Task: estimate the MS-B86bl result for TaGe (space group Cmcm).
Answer: DOS near E_F (about ±0.2 eV) 0.572 states/eV per atom

Task: estimate the vdW-DF2 result for V3S2 (space group I4/mmm).
Answer: DOS near E_F (about ±0.2 eV) 0.719 states/eV per atom

Task: estimate the rev-vdW-DF2 result for InBiO2 (space group P63/mmc).
Answer: DOS near E_F (about ±0.2 eV) 0.145 states/eV per atom

Q: What does DFT-PBEsol give for Sr2CaCu (space group P4mm) (remark: doubtful)?
A: The DOS near E_F (about ±0.2 eV) is 0.964 states/eV per atom and the mean Fermi speed is 2.987 10⁵ m/s.

Task: estimate the DFT-PBEsol result for Cd4SnSb (space group P4/mmm) (in the Mg4SnSb lattice).
Answer: DOS near E_F (about ±0.2 eV) 0.372 states/eV per atom, unscreened plasma energy averaged over polarisation directions 5.385 eV, ħω_p,ab 5.331 eV, c-axis unscreened plasma energy 5.489 eV, direction-averaged ρλ 15.71 10⁻¹⁶ Ω m² and product of resistivity and electron mean free path in the ab plane 15.93 10⁻¹⁶ Ω m²

Task: estimate the r²SCAN+D3(BJ) result for VPtSSe3 (space group Pm).
Answer: DOS near E_F (about ±0.2 eV) 0.074 states/eV per atom, spin polarisation of the electronic states near the Fermi level 40.06 % and largest on-site spin moment 1.200 μB

Task: estimate the DFT-PBEsol result for Sc2GeS (space group R-3m).
Answer: DOS near E_F (about ±0.2 eV) 0.339 states/eV per atom, mean Fermi speed 4.196 10⁵ m/s, modulus of rigidity (Hill average) 41.82 GPa, modulus of elasticity (Hill average) 108.6 GPa, elastic stiffness constant C11 127.9 GPa and elastic stiffness constant C12 67.88 GPa

Q: What does DFT-PBEsol give for Sn2PbSi (space group I-42d) ([110] axis strained uniaxially by +1%)?
A: The DOS near E_F (about ±0.2 eV) is 0.085 states/eV per atom, the strain energy E_s is 0.600 meV/atom and the stress along the uniaxial loading direction (positive for tension) is 0.606 GPa.

Q: What does DFT (LDA) give for FeN4 (space group P-1) (-1% biaxial strain in the (001) plane)?
A: The DOS near E_F (about ±0.2 eV) is 0.353 states/eV per atom, the spin polarisation of the electronic states near the Fermi level is -40.23 % and the largest on-site spin moment is 0.138 μB.

Q: What does DFT (LDA) give for TaCo2P2 (space group P-3m1)?
A: The DOS near E_F (about ±0.2 eV) is 0.539 states/eV per atom.

Task: estimate the r²SCAN+D3(BJ)-ATM result for Ti3Zn (space group Pm-3n).
Answer: DOS near E_F (about ±0.2 eV) 0.955 states/eV per atom

Q: What does BLYP give for Hf2VMo2 (space group R-3m)?
A: The DOS near E_F (about ±0.2 eV) is 1.192 states/eV per atom.

Task: estimate the DFT-r2SCAN result for MoRh (space group Cmmm).
Answer: DOS near E_F (about ±0.2 eV) 0.870 states/eV per atom, mean Fermi speed 3.688 10⁵ m/s, unscreened plasma energy averaged over polarisation directions 5.395 eV and direction-averaged ρλ 8.125 10⁻¹⁶ Ω m²

Task: estimate the DFT-PBEsol result for LuZrTi2P2 (space group I4mm) (-0.75% biaxial strain in the (001) plane).
Answer: DOS near E_F (about ±0.2 eV) 0.696 states/eV per atom, strain energy E_s 1.712 meV/atom and avg. in-plane stress (+ = tension) -2.287 GPa

Task: estimate the r²SCAN+SOC result for Ba2Ag2CoO2Se2 (space group I4/mmm).
Answer: DOS near E_F (about ±0.2 eV) 0.231 states/eV per atom, largest on-site spin moment 2.458 μB and largest single-atom μ_orb (magnitude) 0.092 μB
Experiment gives it an ordered moment of 3.97 μB (for Co, 5 K, powder neutron diffraction).

Task: estimate the DFT (LDA) result for In3SeS (space group P2/m).
Answer: DOS near E_F (about ±0.2 eV) 0.282 states/eV per atom

Q: What does SOGGA give for Pd3Zn2Al (space group Cmmm)?
A: The DOS near E_F (about ±0.2 eV) is 0.384 states/eV per atom.

Task: estimate the HISS result for Sr2Cd4AlInSi2 (space group C2) (at 1.5 gigapascals).
Answer: DOS near E_F (about ±0.2 eV) 0.183 states/eV per atom

Q: What does DFT-r2SCAN give for LaRuAsO (space group P4/nmm)?
A: The DOS near E_F (about ±0.2 eV) is 0.252 states/eV per atom.

Q: What does DFT (LDA) give for RuAg (space group P3m1) (in the RuIr lattice)?
A: The DOS near E_F (about ±0.2 eV) is 0.959 states/eV per atom.

Q: What does HSE12s give for In4GaN2Sb3 (space group R3m) (remark: doubtful)?
A: The DOS near E_F (about ±0.2 eV) is 0.149 states/eV per atom.

Task: estimate the rSCAN result for A15 trichromium silicide (-2.4% biaxial strain parallel to (110)).
Answer: DOS near E_F (about ±0.2 eV) 0.635 states/eV per atom

Q: What does DFT (LDA) give for Pd2PtAu (space group P4/mmm)?
A: The DOS near E_F (about ±0.2 eV) is 1.524 states/eV per atom and the mean Fermi speed is 2.705 10⁵ m/s.

Q: What does AM05 give for Ba2Al4Si3As (space group P-4m2)?
A: The DOS near E_F (about ±0.2 eV) is 0.324 states/eV per atom.

Q: What does DFT-r2SCAN give for HfNbMo3 (space group R3m) (on the lattice of TaNbMo3)?
A: The DOS near E_F (about ±0.2 eV) is 0.667 states/eV per atom, the unscreened plasma energy averaged over polarisation directions is 6.032 eV, the ħω_p,ab is 6.245 eV, the c-axis unscreened plasma energy is 5.582 eV, the direction-averaged ρλ is 8.463 10⁻¹⁶ Ω m² and the product of resistivity and electron mean free path in the ab plane is 7.566 10⁻¹⁶ Ω m².

Task: estimate the DFT (LDA) result for GeB (space group Iba2) (in the GeC lattice).
Answer: DOS near E_F (about ±0.2 eV) 0.288 states/eV per atom

Q: What does DFT-r2SCAN give for SbB3P2As2 (space group P3m1) (in the AlB3P2As2 lattice)?
A: The DOS near E_F (about ±0.2 eV) is 0.320 states/eV per atom.

Q: What does DFT-PBEsol give for BaLa2Pt (space group R3m)?
A: The DOS near E_F (about ±0.2 eV) is 1.329 states/eV per atom and the mean Fermi speed is 1.837 10⁵ m/s.

Task: estimate the HSEsol result for Y3NiCu2Al3 (space group P-62m).
Answer: DOS near E_F (about ±0.2 eV) 0.587 states/eV per atom

Q: What does PBEsol+SOC give for ErScO2 (space group R-3m)?
A: The DOS near E_F (about ±0.2 eV) is 1.367 states/eV per atom, the largest on-site spin moment is 2.515 μB and the largest single-atom μ_orb (magnitude) is 4.047 μB.

Q: What does DFT-HSE06 give for Cu3Au-type MnPt3 (+1.6% biaxial strain parallel to (110))?
A: The DOS near E_F (about ±0.2 eV) is 0.465 states/eV per atom, the spin polarisation of the electronic states near the Fermi level is 16.52 % and the largest on-site spin moment is 4.279 μB.
As measured, unstrained MnPt3 (Pm-3m) has an ordered moment of 3.6 μB (for Mn, 77 K, neutron diffraction with magnetization).

Task: estimate the HSE12s result for LaNiGe (space group I41md).
Answer: DOS near E_F (about ±0.2 eV) 0.555 states/eV per atom